First-principles data

Nb54O [P4/mmm], non-spin-polarized by r2SCAN meta-GGA => ΔH_f -0.08 eV per atom
BaO14Sr4U3 [Cmce] by HSE06 hybrid DFT => calculated VBM–CBM gap 4.06 eV
Ba15O48PbTi4Zr12 [R3m], (11-20) face by r2SCAN meta-GGA => surface formation energy 1.34 J m⁻²
LaBi5O9 [Cm], (010) surface by band alignment in G0W0 (on r²SCAN's bands) (remark: a learned potential puts a cut that couldn't be used 0.21 J/m² lower; the crystal distorts in a learned potential) => G0W0 ionization potential 5.30 eV, G0W0 electron affinity 3.09 eV, CBM energy above the H⁺/H₂ redox level at pH 7 (G₀W₀) 0.94 eV, depth of the G₀W₀ valence band maximum below the water oxidation level at pH 7 0.04 eV, G₀W₀ minimum band-edge margin for overall water splitting at neutral pH on the lowest-energy surface 0.04 eV
ordered AgZn2In0.125Ga0.875S4 [I-42m] by r²SCANh => ΔH_f -0.83 eV per atom
zircon-type ScAsO4 [I41/amd], (100) surface by band alignment (HSE06, as a correction to r²SCAN) => HSE06 CBO vs. GaN 0.02 eV, E_v(GaN) − E_v at the HSE06 level 2.87 eV, limiting band-offset barrier for carriers from GaN at the most stable face (HSE06) 0.02 eV
Cu2B2SeS3 [C2], (101) surface by r2SCAN meta-GGA => surface formation energy 0.42 J m⁻²
FSSm [P4/nmm] by HSE06 hybrid DFT (remark: 4f levels left out) => calculated VBM–CBM gap 2.14 eV; vs lab value: band gap = 2.53 eV (optical absorption edge)
PtSiY2 [Amm2] by r2SCAN meta-GGA => net spin moment 0.00 μB/atom
wurtzite-stannite Cu2HgS4Si by HSE06 hybrid DFT => net spin moment 0.00 μB/atom
BrCrS4Sb2 [C2/m] by HSE06 hybrid DFT => calculated VBM–CBM gap 1.77 eV
K2NiF4-type Ba2O4Zr by HSE06 hybrid DFT => calculated minimum direct band gap 4.79 eV, calculated E_g^SOC 4.60 eV